Computed values

DFT-HSE06 run on cubic cadmium sulphide (F-43m, No. 216), I at the S position, with 6.25% iodine finished: calculated widest gap in the density of states around EF = 1.944 eV, calculated ε(lowest unoccupied) − ε(highest occupied) = 0.000 eV [measured: undoped CdS (sphalerite, F-43m): band gap = 2.42 eV (298 K)]
r2SCAN+rVV10 run on InGa3Al3N7 (R3m, No. 160), neutral missing N atom (site 2 of 7), 42-atom host supercell finished: calculated widest gap in the density of states around EF = 1.176 eV, calculated ε(lowest unoccupied) − ε(highest occupied) = 0.000 eV
evGW@r2SCAN run on NaPb2O6I (P2_1/c, No. 14) finished: calculated widest gap in the density of states around EF = 5.217 eV, calculated ε(lowest unoccupied) − ε(highest occupied) = 5.217 eV
DFT-HSE06 run on CdHg2S3 (Cmc21), Ag substituting for Hg, 1 in 12 finished: calculated widest gap in the density of states around EF = 0.974 eV, calculated ε(lowest unoccupied) − ε(highest occupied) = 0.000 eV
DD-r2SCANH run on Sc2Se3 (C2/c) finished: calculated widest gap in the density of states around EF = 1.504 eV, calculated ε(lowest unoccupied) − ε(highest occupied) = 1.504 eV [measured: Sc2Se3 (Fddd): band gap = 2.13 eV]
HISS run on Fr2Na3Br5 (C2/m, No. 12), neutral interstitial H, 30-atom host supercell finished: calculated widest gap in the density of states around EF = 4.134 eV, calculated ε(lowest unoccupied) − ε(highest occupied) = 4.134 eV, total spin moment ms of the cell = 1 μB, highest spin magnetic moment among all atomic sites = 0.778 μB
DFT-HSE06 run on La3NbO7 (C222_1, No. 20), Sr at the La position (6-fold site), with 8.33% strontium finished: calculated widest gap in the density of states around EF = 4.150 eV, calculated ε(lowest unoccupied) − ε(highest occupied) = 0.000 eV, total spin moment ms of the cell = 1 μB, highest spin magnetic moment among all atomic sites = 0.259 μB [measured: undoped La3NbO7 (phase not stated): band gap = 3.9 eV (powder)]
DFT-HSE06 run on CdZn3S3Se (P3m1), Mg substituting for Cd (next to 4 S), 1 in 8 finished: calculated widest gap in the density of states around EF = 1.814 eV, calculated ε(lowest unoccupied) − ε(highest occupied) = 1.814 eV
WC run on stillwellite-type strontium borophosphate, neutral missing O atom (next to 1 B and 1 P), 24-atom host supercell finished: calculated widest gap in the density of states around EF = 5.016 eV, calculated ε(lowest unoccupied) − ε(highest occupied) = 5.016 eV
PBEsol0 run on lead metastannate (C2/c, No. 15), neutral Pb on the Sn site (site 1 of 2), 40-atom host supercell finished: calculated widest gap in the density of states around EF = 3.128 eV, calculated ε(lowest unoccupied) − ε(highest occupied) = 3.128 eV [measured: undoped PbSnO3 (Fd-3m): band gap = 2.8 eV (powder, UV-vis diffuse reflectance)]
DFT (LDA) run on BaSr3S4 (Cmmm, No. 65), Se at the S position (next to 2 Ba and 4 Sr), 1/16 substitution finished: calculated widest gap in the density of states around EF = 2.244 eV, calculated ε(lowest unoccupied) − ε(highest occupied) = 2.244 eV
HSEsol run on Y2Sc4InN7 (C2/m, No. 12) finished: calculated widest gap in the density of states around EF = 1.440 eV, calculated ε(lowest unoccupied) − ε(highest occupied) = 1.440 eV